{"compound": "InSc2AlO6", "space_group": "R3, rhombohedral", "method": "MACE-MPA-0 (machine-learned potential)", "modulus of rigidity (Hill average) [GPa]": 84.20, "Young's modulus E in the Hill approximation [GPa]": 216.5, "c11 [GPa]": 308.4, "c12 [GPa]": 132.5, "c13 [GPa]": 98.69, "c33 [GPa]": 252.6}
{"compound": "CdZnS2", "space_group": "P3m1, trigonal", "method": "HSE06 hybrid DFT", "theoretical max. energy gap near EF [eV]": 2.521, "theoretical HOMO-LUMO energy gap ΔEHL [eV]": 2.521}
{"compound": "W2S3Se", "system": "freestanding sheet", "method": "HSE06@PBE", "remark": "doubtful", "ionization potential (IP) [eV]": 5.56}
{"compound": "In10Sb3PAs6", "space_group": "P1, triclinic", "method": "PET-MAD-S 1.6 (machine-learned potential)", "E_f [eV atom⁻¹]": -0.32}
{"compound": "gallium antimonide-I", "method": "DFT (PBE)", "remark": "doubtful", "frequency of the highest optical mode at Γ in the computed cell [1/cm]": 194.8}
{"compound": "Al2AsPO8", "space_group": "P222", "system": "neutral O vacancy (next to 1 Al and 1 As), 24-atom cell", "method": "HSE06@PBE", "theoretical max. energy gap near EF [eV]": 5.504, "theoretical HOMO-LUMO energy gap ΔEHL [eV]": 5.504}
{"compound": "w-boron nitride", "lab value": "BN (hexagonal layered, P63/mmc): smallest direct gap = 6.36 eV (film, 300 K, photocurrent excitation spectroscopy)", "method": "HSE06@PBE", "theoretical lowest direct bandgap [eV]": 9.910}
{"compound": "FeW3", "space_group": "Fm-3m", "method": "DFT (PBEsol)", "a [Å]": 6.160, "mass per unit volume [g/cm³]": 17.26, "mean nearest-neighbor separation [Å]": 2.668, "minimum nearest-neighbour distance [Å]": 2.668}